Calculated properties

We ran DFT-r2SCAN on CaCdO2 (P4/mmm) (at a (001) biaxial strain of +3.6%) and found that its calculated widest band gap in the vicinity of the Fermi level is 0.653 eV and its calculated gap between the highest occupied and lowest unoccupied levels is 0.653 eV. Experiment gives unstrained Cd0.5Ca0.5O (alloy, Fm-3m) an optical gap of 2.83 eV.
We ran DFT-PBE on an arsenic substitutional on selenium (2-fold site) in LiPSe2 (Cc) (+2.4% biaxial strain in the (100) plane (indexed on the ordered cell), 1 in 16) and found that its calculated widest band gap in the vicinity of the Fermi level is 0.489 eV and its calculated gap between the highest occupied and lowest unoccupied levels is 0.000 eV.
We ran DFT-PBEsol on Pt substituting for Co in Ba2CoO4 (Pnma) (1 in 4) (remark: not the ground state; doubtful) and found that its calculated widest band gap in the vicinity of the Fermi level is 0.245 eV.
When matlockite-type SrFBr is calculated with HSE06@PBE, the calculated widest band gap in the vicinity of the Fermi level is 6.343 eV and the calculated gap between the highest occupied and lowest unoccupied levels is 6.343 eV.
We ran PBE0@PBE on a neutral N-on-Al antisite in InGaAl2N4 (P-42m) (32-atom cell) and found that its calculated widest band gap in the vicinity of the Fermi level is 2.171 eV.
When a tin substitutional on phosphorus in SD-Li2PNO2 (1-in-6 replacement) is calculated with r2SCAN0, the calculated widest band gap in the vicinity of the Fermi level is 4.777 eV, the calculated gap between the highest occupied and lowest unoccupied levels is 1.592 eV, the total spin moment per cell is 1 μ_B and the largest local magnetic moment (spin contribution) is 0.484 μ_B.
When PbSi4C5 (R3m) is calculated with DFT-HSE06, the calculated widest band gap in the vicinity of the Fermi level is 0.845 eV and the calculated gap between the highest occupied and lowest unoccupied levels is 0.845 eV.
When ScInAl2O6 (R3) is calculated with LAK, the calculated widest band gap in the vicinity of the Fermi level is 4.475 eV and the calculated gap between the highest occupied and lowest unoccupied levels is 4.475 eV.
When a neutral Ni vacancy in NiWO4 (P2/c) (24-atom cell) is calculated with DFT-HSE06 (remark: not the ground state), the calculated widest band gap in the vicinity of the Fermi level is 2.257 eV, the calculated gap between the highest occupied and lowest unoccupied levels is 0.000 eV, the total spin moment per cell is 4 μ_B and the largest local magnetic moment (spin contribution) is 1.649 μ_B. In experiments on NiWO4 (P2/c), the optical gap is 3.0 eV (from a Tauc plot that assumes an indirect gap, at room temperature, by optical absorption, on a platelet of compacted powder).
When a phosphorus substitutional on selenium (site 4 of 4) in InGa3Se4 (P3m1) (1-in-16 replacement) is calculated with DFT-HSE06, the calculated widest band gap in the vicinity of the Fermi level is 0.980 eV and the calculated gap between the highest occupied and lowest unoccupied levels is 0.000 eV.
When a neutral vacant beryllium site (site 2 of 2) in Be3ZnO4 (I-42m) (+0.5% biaxial strain in the (001) plane, 40-atom supercell) is calculated with DFT-PBEsol, the calculated widest band gap in the vicinity of the Fermi level is 4.309 eV and the calculated gap between the highest occupied and lowest unoccupied levels is 0.000 eV.
When neutral antisite zinc on the cadmium sublattice (site 1 of 2) in Mg2Cd2ZnTe5 (Cm) (30-atom host supercell) is calculated with DFT-r2SCAN, the calculated widest band gap in the vicinity of the Fermi level is 1.871 eV and the calculated gap between the highest occupied and lowest unoccupied levels is 1.871 eV.